Calculated properties

formula, symmetry, method, result, observed
Sc6PSe3S2, C2/m, r²SCAN, real part of the dielectric constant at a wavelength of 633 nm -2.9; dielectric loss factor ε″ at 633 nm wavelength 5.2, -
MgTiPt14, P4/mmm, r²SCAN, shortest Pt–Pt bond length 2.74 Å; d_NN(Ti–Pt) 2.74 Å; d_NN(Mg–Pt) 2.76 Å, -
HfZr2Pd4P4, Pm, r²SCAN, spectral reflectance R(λ) at 450 nm 46 %; spectral reflectance R(λ) at 550 nm 51 %; spectral reflectance R(λ) at 633 nm 50 %; spectral reflectance R(λ) at 650 nm 50 %, -
ScCu5Al7, "Imm2, orthorhombic", r²SCAN, formation energy -0.35 eV atom⁻¹, -
C8H5NO2, "P-1, triclinic", r2SCAN+rVV10, d_NN(H–O) 0.99 Å; d_NN(C–H) 1.08 Å; d_NN(C–N) 1.16 Å; d_NN(C–O) 1.25 Å; shortest C–C bond length 1.37 Å, -
Ca2YIn2, "P4/mbm, tetragonal", r²SCAN, worst-axis resistivity scaling figure of merit ρ_0 × λ 77.3 ×10⁻¹⁶ Ω m²; spin polarization of the current -17 %, -
CdSc3(BO3)4, "R32, rhombohedral", r²SCAN, calculated band gap in the semiconducting spin channel 4.45 eV, -
FrRb2As, "Cmcm, orthorhombic", r2SCAN+rVV10, bandgap calculated with spin–orbit coupling (SOC) 0.00 eV, -
NaPuBr4, "C2/m, monoclinic", r2SCAN+rVV10 shifted to the HSE06 gap, RI (long-wavelength limit) 1.76; electronic contribution to the dielectric constant 3.09; refractive index at 589 nm 1.79; long-wavelength birefringence 0.070; optical birefringence at 589 nm 0.077; reciprocal dispersive power 38, -
BaSr3Al8, R3m, r²SCAN, worst-axis resistivity scaling figure of merit ρ_0 × λ 16.5 ×10⁻¹⁶ Ω m², -
falottaite (MnC2O4·3H2O), -, r2SCAN+U+rVV10, atomic volume 10.0 Å³ per atom, "volume 10.62 Å³/atom (292 K, diffraction)"
WPd6Au, "P4/mmm, tetragonal", r²SCAN, mean Bader effective charge Q_B of W 1.22 e; mean Bader effective charge Q_B of Pd -0.16 e; mean Bader effective charge Q_B of Au -0.25 e, -